Computed values

At the PBEsol+D3(BJ) level, Si₃Sn₂C (space group P321) shows an average volume per atom of 19.4 A^3/atom.
At the PET-OMAD-S (machine-learned potential) level, CsKAgInCl₆ (space group F4̄3m) shows an average volume per atom of 27.5 A^3/atom.
According to DFT (PBE), Ni₄P₂SbAsS₄ (space group P1) has an average volume per atom of 15.5 A^3/atom.
According to DFT-LDA, PbCaZrTiO₆ (space group I4̄) has an average volume per atom of 12.2 A^3/atom.
According to DFT (PBEsol), zirconium titanate (space group Cmmm) has an average volume per atom of 11.5 A^3/atom.
At the MACE-MPA-0+D3(BJ) (machine-learned potential) level, MgZnPI (space group P3m1) shows an average volume per atom of 26.4 A^3/atom.
According to MACE-MPA-0 (machine-learned potential), NaLiTa2O6 (space group R3) has an average volume per atom of 11.7 A^3/atom.
According to PET-MAD-S 1.6 (machine-learned potential), Sb₂AsPF (space group C2/m) has an average volume per atom of 24.1 A^3/atom.
At the MACE-MPA-0 (machine-learned potential) level, Na₃LiV₄O₁₂ (space group C2) shows an average volume per atom of 14.7 A^3/atom.
According to DFT (PBE), AlInPAs (space group Cm) has an average volume per atom of 24.7 A^3/atom.
According to DFT (PBEsol), CoAu (space group P4/mmm) has an average volume per atom of 14.1 A^3/atom.
At the DFT (PBE) level, Y2C electride (space group R-3m) shows an average volume per atom of 22.9 A^3/atom. In experiments on it, the volume is 22.71 Å³/atom (diffraction).
According to MACE-MPA-0 (machine-learned potential), GeHfSiO₆ (space group P2) has an average volume per atom of 18.3 A^3/atom.
At the r2SCAN meta-GGA level, Hf₂SnSiO₈ (space group I4̄m2) shows an average volume per atom of 11.9 A^3/atom.
According to DFT (PBEsol), Y2ScInN4 (space group C2/m) has an average volume per atom of 13.1 A^3/atom.
According to PBE+D3(BJ), ScInNb₂S₄Se₄ (space group Cm) has an average volume per atom of 22.0 A^3/atom.
At the SevenNet-l3i5 (machine-learned potential) level, Ba₂ZrHfO₆ (space group P4/mmm) shows an average volume per atom of 15.1 A^3/atom.
According to DFT (PBEsol), delta-hafnium nitride has an average volume per atom of 11.4 A^3/atom. Experimentally, it has a volume of 11.53 Å³/atom (diffraction).
At the rev-vdW-DF2 level, alpha-GeSe (space group Pnma) shows an average volume per atom of 23.4 A^3/atom. When it is measured, the volume is 22.57 Å³/atom (diffraction).
According to MACE-MPA-0 (machine-learned potential), CuInSnO4 (space group Imma) has an average volume per atom of 13.3 A^3/atom.
According to DFT (PBEsol), Hf₂Si₂PI (space group P4mm) has an average volume per atom of 18.7 A^3/atom.
At the DFT (PBEsol) level, HT-lithium cobalt oxide shows an average volume per atom of 7.9 A^3/atom. When LiCoO2 (R-3m) is measured, the volume is 8.06 Å³/atom (diffraction).
At the PET-OMat-S (machine-learned potential) level, Pb₂RuTaO₆ (space group P4/mmm) shows an average volume per atom of 13.2 A^3/atom.
At the rev-vdW-DF2 level, Mo₃ReS₅TeSe₂ (space group Pm) shows an average volume per atom of 19.3 A^3/atom.
At the PET-OMat-S (machine-learned potential) level, Co₂RhIr (space group Pmm2) shows an average volume per atom of 12.6 A^3/atom.
According to PET-OMat-S (machine-learned potential), LaMnSi (space group P4/nmm) has an average volume per atom of 20.8 A^3/atom.
According to optB88-vdW, tin dioxide (space group P3₂21) has an average volume per atom of 16.0 A^3/atom. As measured, SnO2 (P42/mnm) has a volume of 11.92 Å³/atom (diffraction).
According to DFT (PBEsol), Hf₇TaC₅ (space group Cm) has an average volume per atom of 14.6 A^3/atom.
According to DFT (PBE), CoPt2NiSi4 (space group Pm) has an average volume per atom of 13.7 A^3/atom.
According to r²SCAN+D3(BJ)-ATM, Li2MgZrO4 (space group I-4m2) has an average volume per atom of 9.8 A^3/atom.
At the DFT (PBE) level, MgZnF₄ (space group P4̄2₁m) shows an average volume per atom of 11.8 A^3/atom.
According to PET-MAD-S 1.6 (machine-learned potential), Cu3Al4 (space group C2/m) has an average volume per atom of 13.6 A^3/atom.